{"compound": "face-centered cubic Ti", "method": "DFT (LDA)", "C44 [GPa]": 57.78, "Poisson's ratio (Voigt–Reuss–Hill average)": 0.376, "polycrystalline longitudinal sound velocity [km s⁻¹]": 5.815, "polycrystalline transverse sound velocity [km s⁻¹]": 2.595, "Debye temperature (elastic) [K]": 345.8, "expt.": "Ti (P63/mmc): Poisson's ratio 0.32 (commercially pure), longitudinal speed of sound 6170 m/s, or 6.17 km/s (293 K), transverse speed of sound 3.11 km/s (polycrystal, 293 K); Ti (α, P63/mmc): Debye temperature 420 K (calorimetric)"}
{"compound": "HfZr2PdNi3Sb4", "space_group": "Pm", "system": "on the lattice of HfZr2PdNi3As4", "method": "BEEF-vdW", "mean density of states in a window of roughly ±0.4 eV centred on EF [states/eV per atom]": 0.412}
{"compound": "orthorhombic CuZnBi", "space_group": "Cmcm, No. 63", "method": "r²SCAN+rVV10", "cell volume per atom [Å³ per atom]": 20.2}
{"compound": "hexagonal CaLiAs", "space_group": "P-6m2, No. 187", "method": "DFT-PBEsol", "C33 [GPa]": 100.5, "C44 [GPa]": 17.03, "Poisson's ratio (Voigt–Reuss–Hill average)": 0.234, "polycrystalline longitudinal sound velocity [km s⁻¹]": 5.096, "polycrystalline transverse sound velocity [km s⁻¹]": 3.003, "Debye temperature (elastic) [K]": 359.5}
{"compound": "trigonal NpH₃", "space_group": "P-3m1, No. 164", "system": "(0001) biaxial strain, ε = +3.6%", "method": "DFT-PBEsol", "mean density of states in a window of roughly ±0.4 eV centred on EF [states/eV per atom]": 1.189, "average in-plane stress (σxx + σyy)/2 (tensile > 0) [GPa]": 6.978}
{"compound": "orthorhombic AgAlS₂", "space_group": "Pna2₁, No. 33", "system": "under uniaxial strain of +3% in the [001] direction", "method": "PET-OMAD-S+D3(BJ) (machine-learned potential)", "elastic strain energy [meV per atom]": 4.456, "uniaxial stress (+ tensile, − compressive) [GPa]": 2.568}
{"compound": "tetragonal Ni₃AlS₄", "space_group": "I-42m, No. 121", "method": "MACE-MPA-0 (machine-learned potential)", "isotropic shear modulus μ (Hill approximation) [GPa]": 20.77, "VRH-averaged elastic modulus E [GPa]": 57.64, "C11 [GPa]": 98.93, "C12 [GPa]": 78.95, "C13 [GPa]": 77.99, "C33 [GPa]": 102.3}
{"compound": "orthorhombic In₃B₂SbAs₄", "space_group": "Imm2, No. 44", "system": "under uniaxial strain of -1.2% in the [100] direction", "method": "DFT-PBEsol", "mean density of states in a window of roughly ±0.2 eV centred on EF [states/eV per atom]": 0.136, "uniaxial stress (+ tensile, − compressive) [GPa]": -0.934}
{"compound": "trigonal TaNb₆VC₄", "space_group": "P3m1, No. 156", "method": "PET-OMAD-S (machine-learned potential)", "remark": "without LO-TO splitting", "highest optical phonon frequency at Γ [cm-1]": 654}
{"compound": "hexagonal Cr₄AuGeC₂", "space_group": "P-6m2, No. 187", "method": "DFT-PBEsol", "cell volume per atom [Å³ per atom]": 11.1}
{"compound": "trigonal Ga₂NSb", "space_group": "P3m1, No. 156", "method": "DFT-r2SCAN", "remark": "without LO-TO splitting", "highest optical phonon frequency at Γ [cm-1]": 542}
{"compound": "A-site-ordered perovskite YCr₄Cu₃O₁₂", "method": "optB88-vdW", "mean density of states in a window of roughly ±0.4 eV centred on EF [states/eV per atom]": 0.479, "spin polarisation of the electronic states near the Fermi level [%]": 57.38, "highest spin magnetic moment among all atomic sites [μ_B]": 1.968}
{"compound": "Ag2HgSnSe3Te", "space_group": "Cm", "method": "DFT-r2SCAN", "bulk elastic modulus [GPa]": 45}
{"compound": "rhombohedral ordered Cd₀.₂Hg₀.₄Zn₀.₄Se", "space_group": "R3m, No. 160", "system": "R3m-ordered, unlike-pair fraction 12%", "method": "PET-MAD-S 1.6+D3(BJ) (machine-learned potential)", "cell volume per atom [Å³ per atom]": 26.2}
{"compound": "rhombohedral ordered LiMg₀.₅Cd₀.₅N", "space_group": "R3m, No. 160", "method": "HSEsol", "calculated Eg [eV]": 1.45}
{"compound": "trigonal B₆PBi₃Sb₂", "space_group": "P3m1, No. 156", "system": "under uniaxial strain of +0.8% in the [1-100] direction", "method": "DFT-HSE06", "calculated Eg [eV]": 0.50}
{"compound": "monoclinic Mg₃Sn₄GeO₈", "space_group": "Pm, No. 6", "method": "r²SCAN0", "calculated minimum direct band gap [eV]": 2.322}
{"compound": "trigonal HfCr₃Al₂C₂", "space_group": "P3m1, No. 156", "method": "DFT-r2SCAN", "C33 [GPa]": 320.4, "C44 [GPa]": 143.3, "Poisson's ratio (Voigt–Reuss–Hill average)": 0.209, "polycrystalline longitudinal sound velocity [km s⁻¹]": 7.104, "polycrystalline transverse sound velocity [km s⁻¹]": 4.307, "Debye temperature (elastic) [K]": 615.4}
{"compound": "trigonal TaRu₂P₂", "space_group": "P-3m1, No. 164", "method": "DFT-r2SCAN", "cell volume per atom [Å³ per atom]": 14.8}
{"compound": "monoclinic ordered CrGaSe₀.₅S₂.₅", "space_group": "Cm, No. 8", "system": "ferromagnetic", "method": "r²SCAN+rVV10", "cell volume per atom [Å³ per atom]": 19.8}
{"compound": "tetragonal CaFeCoC₂", "space_group": "I-4m2, No. 119", "method": "HISS", "C33 [GPa]": 208.4, "C44 [GPa]": 32.01, "Poisson's ratio (Voigt–Reuss–Hill average)": 0.251, "polycrystalline longitudinal sound velocity [km s⁻¹]": 7.184, "polycrystalline transverse sound velocity [km s⁻¹]": 4.140, "Debye temperature (elastic) [K]": 609.4}
{"compound": "ZrTi3O8", "space_group": "Pm", "system": "+2.4% uniaxial strain along [010]", "method": "WC", "calculated Eg [eV]": 2.50}
{"compound": "PdFe2Te4", "space_group": "C2/m", "system": "spins parallel", "method": "SOGGA11", "highest spin magnetic moment among all atomic sites [μ_B]": 0.944}
{"compound": "D022 NbPd₃", "system": "(110) biaxial strain, ε = +3%", "method": "PBEsol+DMFT", "max. long-lived d moment (PM state) [μ_B]": 0.181, "largest instantaneous d-shell magnetic moment [μ_B]": 1.783, "quasiparticle mass enhancement": 1.159}
{"compound": "K2ScRuO6", "space_group": "Fm-3m", "method": "DFT-PBEsol", "lattice parameter a [Å]": 7.921, "ρ_calc [g/cc]": 4.279, "mean distance to the closest neighbouring atom [Å]": 2.083}
{"compound": "monoclinic LuSbO₄", "space_group": "P2₁/c, No. 14", "system": "lattice fixed to that of LuBiO₄", "method": "r²SCAN-L", "calculated Eg [eV]": 2.22}
{"compound": "Cu7Ag", "space_group": "P-6m2", "system": "-0.75% biaxial strain in the (10-10) plane", "method": "EAM (force field)", "cell volume per atom [Å³ per atom]": 12.5}
{"compound": "ferberite (FeWO₄)", "system": "(001) biaxial strain, ε = +0.75%", "method": "DFT-PBEsol", "mean density of states in a window of roughly ±0.4 eV centred on EF [states/eV per atom]": 0.479, "spin polarisation of the electronic states near the Fermi level [%]": -99.77, "highest spin magnetic moment among all atomic sites [μ_B]": 3.546, "elastic strain energy [meV per atom]": 0.780, "average in-plane stress (σxx + σyy)/2 (tensile > 0) [GPa]": 1.960, "expt.": "FeWO4 (P2/c): ordered moment 4.75 μB (for Fe, at 30 K, by neutron diffraction, on a powder)"}
{"compound": "rhombohedral Ga₂Al₂B₃Sb₇", "space_group": "R3m, No. 160", "method": "MACE-MPA-0 (machine-learned potential)", "E_form [eV atom⁻¹]": 0.21}
{"compound": "tetragonal SrMg₂Zn₂", "space_group": "I4/mmm, No. 139", "method": "MS-PBEl", "cell volume per atom [Å³ per atom]": 24.6}
{"compound": "rhombohedral InMoN₂", "space_group": "R-3m, No. 166", "method": "PET-OMAD-S (machine-learned potential)", "E_form [eV atom⁻¹]": -0.03}
{"compound": "YZr2Au4Zn", "space_group": "R-3m", "method": "DFT-r2SCAN", "E_form [eV atom⁻¹]": -0.57}